{"compound": "B₂NP", "space_group": "R3m, rhombohedral", "system": "neutral N-site vacancy, 28-atom cell", "method": "PBE", "computed maximum gap around the Fermi energy [eV]": 0.576, "computed HOMO-LUMO energy gap ΔEHL [eV]": 0.000}
{"compound": "As₂PN₅", "space_group": "Cm, monoclinic", "system": "Ge-for-As substitution (4-fold site), 12.5% Ge", "method": "PBEsol", "computed maximum gap around the Fermi energy [eV]": 1.784, "computed HOMO-LUMO energy gap ΔEHL [eV]": 0.000}
{"compound": "Zn₃InAlO₆ (zinc indium aluminum oxide)", "space_group": "R3m, rhombohedral", "method": "PBE0@PBE", "computed maximum gap around the Fermi energy [eV]": 3.926, "computed HOMO-LUMO energy gap ΔEHL [eV]": 3.926}
{"compound": "Li₄GeO₄", "space_group": "Cmcm, orthorhombic", "method": "HSE06@PBE", "computed maximum gap around the Fermi energy [eV]": 6.079, "computed HOMO-LUMO energy gap ΔEHL [eV]": 6.079}
{"compound": "P", "system": "Sb substitutional in a sheet, 3.12% Sb", "method": "HSE06@PBE", "computed maximum gap around the Fermi energy [eV]": 2.539, "computed HOMO-LUMO energy gap ΔEHL [eV]": 2.539}
{"compound": "BaZnAsF", "space_group": "P4/nmm", "method": "PBE0", "computed maximum gap around the Fermi energy [eV]": 1.713, "computed HOMO-LUMO energy gap ΔEHL [eV]": 1.713}
{"compound": "SnSiO₄", "space_group": "P2₁, monoclinic", "method": "SCAN", "computed maximum gap around the Fermi energy [eV]": 3.641, "computed HOMO-LUMO energy gap ΔEHL [eV]": 3.641}
{"compound": "xenotime YPO4", "space_group": "I41/amd", "system": "F substituting for O, 1 in 24", "method": "HSE06@PBE", "computed maximum gap around the Fermi energy [eV]": 2.797, "computed HOMO-LUMO energy gap ΔEHL [eV]": 2.797, "total magnetic moment per cell [μB]": 1, "highest spin moment of any atom [μB]": 0.295, "measured": "undoped YPO4 (I41/amd): optical gap 8.55 eV (powder, 7 K, exciton peak in VUV luminescence excitation spectrum)"}
{"compound": "Cs₂SiF₆", "space_group": "Fm3̄m, cubic", "system": "neutral Cs-site vacancy, 36-atom cell", "method": "HSE06+D3(BJ)", "computed maximum gap around the Fermi energy [eV]": 9.258, "computed HOMO-LUMO energy gap ΔEHL [eV]": 0.000, "total magnetic moment per cell [μB]": 1, "highest spin moment of any atom [μB]": 0.050}
{"compound": "stannite Cu₂CdSnS₄", "space_group": "I4̄2m, tetragonal", "method": "r2SCANh", "remark": "doubtful", "computed maximum gap around the Fermi energy [eV]": 0.910, "measured": "band gap 1.24 eV (stannite, 300 K, direct, average or recommended value)"}
{"compound": "Pb3CdSe2Te2", "space_group": "R-3m", "system": "neutral Se-on-Pb antisite (next to 6 Se), 32-atom cell", "method": "PBE0@PBE", "computed maximum gap around the Fermi energy [eV]": 1.288, "computed HOMO-LUMO energy gap ΔEHL [eV]": 1.288}
{"compound": "SnGe₅N₈", "space_group": "Pm, monoclinic", "system": "neutral Ge-site vacancy (site 1 of 5), 28-atom cell", "method": "HSE03", "remark": "doubtful", "computed maximum gap around the Fermi energy [eV]": 0.673}
{"compound": "ScInSiGeO₇", "space_group": "P1, triclinic", "method": "B3LYP", "computed maximum gap around the Fermi energy [eV]": 5.140, "computed HOMO-LUMO energy gap ΔEHL [eV]": 5.140}
{"compound": "Ge₃Si₅", "space_group": "Pm, monoclinic", "method": "PBEsol", "computed maximum gap around the Fermi energy [eV]": 0.307, "computed HOMO-LUMO energy gap ΔEHL [eV]": 0.307}
{"compound": "In₂GaP₃ (indium gallium phosphide)", "space_group": "P3m1, trigonal", "system": "neutral In-site vacancy (site 1 of 2), 24-atom cell", "method": "PBE", "computed maximum gap around the Fermi energy [eV]": 0.515, "computed HOMO-LUMO energy gap ΔEHL [eV]": 0.000}
{"compound": "layered α-LiAlO₂", "method": "HSEsol", "computed maximum gap around the Fermi energy [eV]": 8.269, "computed HOMO-LUMO energy gap ΔEHL [eV]": 8.269}